DFT results

According to MACE-MPA-0 (machine-learned potential), PtBaSb₂ (space group No. 10) has an isotropic shear modulus μ (Hill approximation) of 19.43 GPa, a Young's modulus E in the Hill approximation of 50.35 GPa, a Poisson's ratio (Voigt–Reuss–Hill average) of 0.295, a polycrystalline P-wave velocity of 2.938 km/s, a vt (polycrystal) of 1.583 km/s and a θD from the mean sound velocity of 167.8 K.

At the DFT (PBEsol) level, PdBi₂ (space group No. 225) shows a bulk modulus B0 of 87 GPa.

At the MGGAC level, AuIrSe2 (space group R-3m) shows a hole effective mass (harmonic mean over directions) of 0.751 m_0.

According to HSE06 hybrid DFT, ScMgTlCl₆ (space group No. 149) has a calculated minimum vertical band gap of 5.032 eV, a hole effective mass (harmonic mean over directions) of 0.739 m_0, an isotropic shear modulus μ (Hill approximation) of 7.97 GPa, a Young's modulus E in the Hill approximation of 20.91 GPa, a stiffness matrix element C11 of 40.82 GPa and a stiffness matrix element C12 of 17.90 GPa.

At the DD-RSH-CAM level, AlPOTeSe₂ (space group No. 1) shows a calculated minimum vertical band gap of 2.743 eV.

According to SG4, omega-titanium (under uniaxial strain of -1.2% in the [11̄00] direction) (remark: without LO-TO splitting) has a maximum zone-center phonon frequency (no LO-TO splitting) of 226 cm-1.

At the HSE06 hybrid DFT level, bismuth niobate (space group No. 141) shows a calculated minimum vertical band gap of 4.482 eV. Experimentally, BiNbO4 (P-1) has a band gap of 3.36 eV (powder, diffuse reflectance).

At the DFT (PBEsol) level, molybdenum diarsenide (space group No. 205) shows a cell volume per atom of 19.7 Å³/atom. Experimentally, MoAs2 (C2) has a volume of 16.77 Å³/atom (diffraction).